Simulation summary

ordered Hf0.5Ti0.5B (space group Pmc2_1, no. 26), -1.5% (001) biaxial strain; PBEsol; density of states within about 0.2 eV of the Fermi level 0.493 states/eV per atom; energy relative to the unstrained cell 7.847 meV/atom; mean in-plane stress, positive in tension -7.404 GPa
Ti2PtPdSi4 (space group Pm), +2% uniaxial strain along [010]; r2SCAN; lattice constant a 4.688 Å; lattice constant b 3.843 Å; lattice constant c 6.570 Å; density 7.150 g/cm³; mean distance to the nearest neighbour 2.428 Å; shortest distance from Ti to its first shell of neighbours 2.419 Å
Si4Ge3Sn (space group Pm), -1.5% biaxial strain in the (100) plane; PBE; longest distance from Sn to its first shell of neighbours 2.637 Å; strain normal to the (100) plane 0.528 %
dialuminum trisulfide (space group R-3c, no. 167); HSE06; calculated band gap 3.37 eV; vs observed: Al2S3 (P61): band gap = 4.1 eV
Heusler TiCo2Sn (space group Fm-3m, no. 225); LDA; formation energy -0.45 eV per atom; vs observed: formation enthalpy = -0.398 eV/atom (powder, 298 K, high-temperature direct synthesis calorimetry)
B2 AuZn, +3% shear deformation between [001] and [110]; MACE-MPA-0 (machine-learned potential) (remark: without LO-TO splitting); highest zone-center phonon 137 cm⁻¹
AuInO3 (space group C2/c, no. 15), -2% (010) biaxial strain; PBE (remark: doubtful); calculated band gap 1.14 eV
Al3B3N5As (space group Amm2); PET-OMAD-S (machine-learned potential) (remark: without LO-TO splitting); highest zone-center phonon 1345 cm⁻¹
Sc2PbSnO6 (space group P4/mmm, no. 123); MACE-MPA-0 (machine-learned potential); volume 14.8 Å³ per atom
fluorite calcium difluoride, under uniaxial strain of +0.75% in the [110] direction; PBE; volume 14.1 Å³ per atom; vs observed: unstrained CaF2 (Fm-3m): volume = 13.58 Å³/atom (diffraction)
1T-cobalt ditelluride; LAK (remark: doubtful: it includes the strain energy of another functional's geometry); energy relative to the Pnnm structure -61.09 meV/atom
KLiBi2O6 (space group R32); PBEsol (remark: doubtful: the gap is so narrow that the bands may be inverted); hole mass (harmonic mean over directions) 2.888 m_e
Li2FeAlO4 (space group Pc, no. 7); r2SCAN; calculated gap between filled and empty bands at the mesh's k-points, which can be wider than the band gap (0 if under 0.1 eV) 2.61 eV
Zr2Sb2TeSe (space group P21/m), at 3 GPa; r2SCAN; volume 23.4 Å³ per atom
germanium monophosphide, free-standing 2D crystal, strained +1% along both in-plane axes; LDA; electron affinity 4.36 eV
cubic lithium iodide; GW (G0W0 from PBE); calculated band gap 6.07 eV; vs observed: band gap = 6.0 eV
ZrGe3O8 (space group P-4m2); PET-MAD-S 1.6 (machine-learned potential); volume 11.4 Å³ per atom
PbGe2SiO8 (space group P2, no. 3); PBE; shear modulus (Hill average) 78.67 GPa; Young's modulus (Hill average) 206.3 GPa; Poisson's ratio (Hill average) 0.311; longitudinal speed of sound in a polycrystal 6.460 km/s; transverse speed of sound in a polycrystal 3.382 km/s
ordered ZnTe0.75S0.25 (space group P-43m, no. 215), -2.4% (001) biaxial strain, out-of-plane dimension fixed; PBEsol; hole mass (harmonic mean over directions) 0.211 m_e; energy relative to the unstrained cell 12.66 meV/atom; mean in-plane stress, positive in tension -3.271 GPa
CoPt3Si8 (space group R-3m, no. 166); PET-OMat-S (machine-learned potential); elastic constant C44 12.65 GPa; Poisson's ratio (Hill average) 0.424; longitudinal speed of sound in a polycrystal 4.761 km/s; transverse speed of sound in a polycrystal 1.733 km/s; elastic Debye temperature 235.3 K
cubic CsPbBr3 (space group Pm-3m), at 2 GPa; PBE; lattice constant a 5.821 Å; density 4.882 g/cm³; mean distance to the nearest neighbour 3.151 Å; mean distance from the Br site to its 2 nearest neighbours 2.910 Å; vs observed: CsPbBr3 (orthorhombic, Pnma) at ambient pressure: density = 4.86 g/cm³; CsPbBr3 (perovskite, Pm-3m) at ambient pressure: a = 5.874 Å (high-temperature form)
GaS, sheet; PBE+D3; electron effective mass 0.33 electron masses
Cd2Zn2S3Se (space group P3m1), on the lattice of Mg2Zn2S3Se; PBE; electron effective mass 0.14 electron masses
ordered Mg0.5Zn0.5O (space group P3m1, no. 156), +1.5% (0001) biaxial strain, out-of-plane dimension fixed; PBEsol (remark: without LO-TO splitting); highest zone-center phonon 508 cm⁻¹